{"compound": "RbFeTe2", "space_group": "F222", "method": "r2SCAN+rVV10", "computed least direct gap [eV]": 0.86}
{"compound": "Hf₂TaNi₄", "space_group": "I4/mmm", "method": "r²SCAN", "density [g/cm³]": 12.48, "cohesive energy [eV/atom]": 5.88, "states at Fermi level [per eV per atom]": 0.46}
{"compound": "ThCr2Si2-type RbCo₂Se₂", "space_group": "I4/mmm", "method": "r²SCAN", "volume [Å³ per atom]": 22}
{"compound": "cubic LiRhO₂", "method": "r2SCAN+rVV10", "volume [Å³ per atom]": 9}
{"compound": "NaWMoO6", "space_group": "P4mm", "method": "r²SCAN", "bulk modulus [GPa]": 232, "shear modulus [GPa]": 120, "Young's modulus [GPa]": 307}
{"compound": "MgB12S6", "space_group": "R-3m", "system": "no spin", "method": "GGA-PBE", "density [g/cm³]": 2.43, "cohesive energy [eV/atom]": 5.31}
{"compound": "Ba2SbCl", "space_group": "Pnma", "system": "gap: HSE06, wavelength: 589, thickness: 500", "method": "r2SCAN+rVV10", "computed Kane energy of the transition across the least direct gap [eV]": 1.80}
{"compound": "IrVO₄", "space_group": "Pc", "method": "HSE", "computed least direct gap [eV]": 0.71}
{"compound": "LaGdNiAu", "space_group": "Amm2", "method": "r²SCAN", "bulk modulus [GPa]": 73}
{"compound": "NaLaRe₂O₆", "space_group": "Pmn2₁", "method": "r²SCAN", "volume [Å³ per atom]": 12}
{"compound": "Rb₂CuAuBr₆", "space_group": "C2/m", "method": "HSE", "net moment [μB per atom]": 0.0}
{"compound": "antiperovskite Mn₃HgN", "system": "double counting: fixed, kelvin: 600", "method": "PBEsol+DMFT at 600 K with a fixed double counting, paramagnetic", "paramagnet's gap by DMFT [eV]": 0.0, "paramagnet's largest lasting local moment along one axis by DMFT [μB]": 3.4, "largest instantaneous local moment along one axis by DMFT [μB]": 3.62}
{"compound": "KNaCu₄P₂", "space_group": "R3m", "method": "HSE", "net moment [μB per atom]": 0.0}
{"compound": "KPt₂Zn₂", "space_group": "I4/mmm", "method": "r²SCAN", "volume [Å³ per atom]": 20}
{"compound": "Rb₂Pb₂S₃", "space_group": "C2/c", "method": "r2SCAN+rVV10", "energy of formation [eV per atom]": -1.0}
{"compound": "LaPtBi", "space_group": "P63mc", "method": "r²SCAN", "computed band gap [eV]": 0.0}
{"compound": "Mn₄Ti₇O₁₆", "space_group": "P-1", "method": "r2SCAN+U+rVV10", "energy of formation [eV per atom]": -2.9}
{"compound": "GdOs2", "space_group": "P63/mmc", "method": "r²SCAN", "net moment [μB per atom]": 2.2, "measured": "saturation moment per atom = 2.23 μB (MgZn2 type, 0 K)"}
{"compound": "AgAlSiTe₄", "space_group": "I-4", "method": "r²SCAN", "volume [Å³ per atom]": 31}
{"compound": "Zr₂F₇", "space_group": "P2₁/m", "method": "GGA-PBE", "energy of formation [eV per atom]": -3.6}
{"compound": "Li₂TlPS₄", "space_group": "I-42m", "method": "r2SCAN+rVV10", "volume [Å³ per atom]": 21}
{"compound": "HfGeTe", "space_group": "P4/nmm", "method": "r2SCAN+rVV10", "volume [Å³ per atom]": 21, "measured": "volume = 21.22 Å³/atom (diffraction)"}
{"compound": "Tl₃Fe₂Mo₂O₁₃", "space_group": "Cm", "method": "r2SCAN+U", "energy of formation [eV per atom]": -1.4}
{"compound": "Li2BeB2O5", "space_group": "C2221", "method": "r²SCAN", "volume [Å³ per atom]": 7}